Calculated properties

Within r2SCAN, La2RuOsSi2 in P-4m2 is found to have a ΔE_f of -0.78 eV/atom.

TcO(SO₄)·H₂O in C2 was studied in r2SCAN, where its ΔE_f equals -1.30 eV/atom.

Within PBE, K3WP3 in C2/m is found to have a ΔE_f of -0.36 eV/atom.

Within r2SCAN, CsVF3 in P63/mmc is found to have a ΔE_f of -3.05 eV/atom.

Within r2SCANh, TiSi2O6 in P43212 is found to have a ΔE_f of -3.10 eV/atom.

Hf₄Re₃Be₅ in P6₃/mmc was studied in r2SCAN, where its ΔE_f equals -0.23 eV/atom.

SrCaMn₂O₆ in C222₁ was studied in r2SCAN+U, where its ΔE_f equals -2.54 eV/atom.

Mn2CoCuSb2 in R3m was studied in r2SCAN, where its ΔE_f equals -0.17 eV/atom.

Within HSE06+D3, PdS₂ in P1̄ (spin polarization neglected) is found to have a ΔE_f of -0.36 eV/atom. Experimentally, PdS2 (Pbca) has a formation enthalpy of -0.28 eV/atom (298 K, thermochemical tables).

Within PBE, CaLaSbBr₂ in P2₁/m is found to have a ΔE_f of -1.67 eV/atom.

LuMg2 in I4/mmm was studied in r2SCAN, where its ΔE_f equals -0.03 eV/atom.

NaCrH₄ in C2/c was studied in r2SCAN, where its ΔE_f equals -0.10 eV/atom.

CsK3F4 in C2/m was studied in HSE06, where its ΔE_f equals -2.75 eV/atom.

TlFeCl₄ in Ama2 was studied in PBE, where its ΔE_f equals -0.96 eV/atom.

NiBeSi in Pnma (spin polarization neglected) was studied in r2SCAN, where its ΔE_f equals -0.29 eV/atom.

Within r2SCAN, MgPd₂Al in Fm3̄m is found to have a ΔE_f of -0.84 eV/atom.

Sc₃HfGeSi₇ in Pmm2 was studied in r2SCAN, where its ΔE_f equals -0.53 eV/atom.

FrCs₂AgAt₄ in I4̄2m was studied in r2SCAN, where its ΔE_f equals -1.20 eV/atom.

Within r2SCAN+rVV10, Rb₂CaCdBr₆ in Fm3̄m is found to have a ΔE_f of -1.79 eV/atom.

Within r2SCAN, CNSeI in Pnma is found to have a ΔE_f of 0.47 eV/atom.

Within vdW-DF-cx, CuI in P4/nmm is found to have a ΔE_f of -0.10 eV/atom. Experiment gives CuI (F-43m) a formation enthalpy of -67.8 kJ/mol (298.15 K).

LiInSnO₄ in Imma was studied in r2SCAN, where its ΔE_f equals -1.92 eV/atom.

MnCo2P2 in I4/mmm was studied in r2SCAN, where its ΔE_f equals -0.45 eV/atom.

Within r2SCAN+rVV10, α-CrF₄ is found to have a ΔE_f of -2.72 eV/atom. As measured, it has a formation enthalpy of -1203 kJ/mol, or -2.493 eV per atom (give or take 0.027, at 298 K, from gas-phase and heterogeneous equilibria).

Within r2SCAN+rVV10, BaGdCuTe₃ in Cmcm is found to have a ΔE_f of -1.47 eV/atom.

WCl₃ in R3̄c was studied in r2SCAN+U+rVV10, where its ΔE_f equals -1.02 eV/atom.

B₃O₄Cl in Fdd2 was studied in PBE, where its ΔE_f equals -2.13 eV/atom.

Within r2SCAN+D4, AgS in C2/m is found to have a ΔE_f of -0.04 eV/atom.

Within HSEsol, KHfO₂F in P4/mmm is found to have a ΔE_f of -3.21 eV/atom.

Mn₂Fe₇Pt₃Si₈ in Pmmm was studied in PBE, where its ΔE_f equals -0.46 eV/atom.

AgTi₂S₄ in C2/c was studied in r2SCAN, where its ΔE_f equals -1.27 eV/atom.

Within r2SCAN+U, Cu₄FeCr₃O₈ in R3̄m is found to have a ΔE_f of -1.62 eV/atom.